First-principles data

TiNb₂CN₂ in P-6m2; SevenNet-0 (machine-learned potential); atomic volume 11.0 Å³/atom
CSi₅ in I-4m2; SCAN; atomic volume 16.4 Å³/atom
SrGe2 in P6/mmm; DFT (PBEsol); atomic volume 24.9 Å³/atom; vs measured: SrGe2 (P-3m1): volume = 25.11 Å³/atom (diffraction)
Hf₃AlB₈ in P6/mmm; DFT (PBEsol); atomic volume 9.4 Å³/atom